[DFT-LDA] α-Fe, -1.2% uniaxial strain parallel to [001]: net spin moment = 2.10 Bohr magnetons per atom [measured: unstrained Fe (Im-3m): saturation moment per atom 2.22 μB (from saturation magnetisation)]
[r2SCAN meta-GGA] AlTe4V (P-6m2, #187): net spin moment = 0.18 Bohr magnetons per atom
[DFT (PBEsol)] austenitic GaMnNi2, biaxial ε_∥ = +1.5%, (111) plane: net spin moment = 1.01 Bohr magnetons per atom [measured: unstrained GaMnNi2 (Fm-3m): saturation moment per atom 1.05 μB]
[DFT (PBE)] AuNiSn2Sr (P4/nmm, #129): net spin moment = 0.00 Bohr magnetons per atom
[DFT-LDA] Co7Cu (P4/mmm, #123): net spin moment = 1.38 Bohr magnetons per atom
[PBE+U] ClGdO3Ti (C2/m, #12): net spin moment = 1.17 Bohr magnetons per atom
[DFT (PBEsol)] AlCu2Ni (F-43m, #216), lattice fixed to that of Cu2NiSn: net spin moment = 0.00 Bohr magnetons per atom
[optB88-vdW] AlCoPd2 (P3m1, #156), at 2.5 GPa: net spin moment = 0.33 Bohr magnetons per atom
[r2SCAN meta-GGA] CrCuF6Li (P4_2nm, #102): net spin moment = 0.22 Bohr magnetons per atom
[WC] CoFe (Cmm2, #35), biaxial ε_∥ = +3%, (010) plane: net spin moment = 2.16 Bohr magnetons per atom [measured: CoFe (Pm-3m): net moment 2.42 μB/atom (at room temperature, by vibrating sample magnetometry, on an annealed powder)]
[r2SCAN meta-GGA] HoPtBi (F-43m): net spin moment = 1.26 Bohr magnetons per atom
[r2SCAN meta-GGA] TiNi2Cu (Fm-3m), on the lattice of TiNi2Au: net spin moment = 0.02 Bohr magnetons per atom
[DFT (PBEsol)] BaMnAu2 (P4/mmm), -0.5% biaxial strain in the (110) plane: net spin moment = 1.05 Bohr magnetons per atom
[DFT (PBE)] AlCr4CuS8 (F-43m, #216), (001) biaxial strain, ε_∥ = +1.5%, ε_⊥ = 0: net spin moment = 0.86 Bohr magnetons per atom
[AM05] RuNiAg (Fmm2): net spin moment = 0.34 Bohr magnetons per atom
[optB88-vdW] Fe3Mn2 (Fmmm, #69): net spin moment = 1.55 Bohr magnetons per atom
[DFT (PBEsol)] brannerite-type MnV2O6 (C2/m), -3% biaxial strain in the (010) plane: net spin moment = 0.55 Bohr magnetons per atom
[DFT (PBE)] Co3Fe2Pd3 (P-4m2, #115): net spin moment = 1.52 Bohr magnetons per atom
[r²SCAN+rVV10] MnO2 (P4_2nm, #102), at 8 GPa: net spin moment = 0.00 Bohr magnetons per atom
[r2SCAN meta-GGA] F12SbV3 (Im-3m, #229): net spin moment = 0.38 Bohr magnetons per atom
[DFT-LDA] hexagonal O3Sm2 (P-3m1, #164), lattice fixed to that of Nd2O3: net spin moment = 2.00 Bohr magnetons per atom
[DFT (PBE)] Cu3Mn (Pmmm) (remark: not the ground state): net spin moment = 0.93 Bohr magnetons per atom
[r2SCAN meta-GGA] O4TiV (Pc, #7), +3.38% [001]/[010] shear strain: net spin moment = 0.17 Bohr magnetons per atom
[DFT (PBEsol)] Al3V2As3 (R32), on the lattice of In3V2As3: net spin moment = 0.53 Bohr magnetons per atom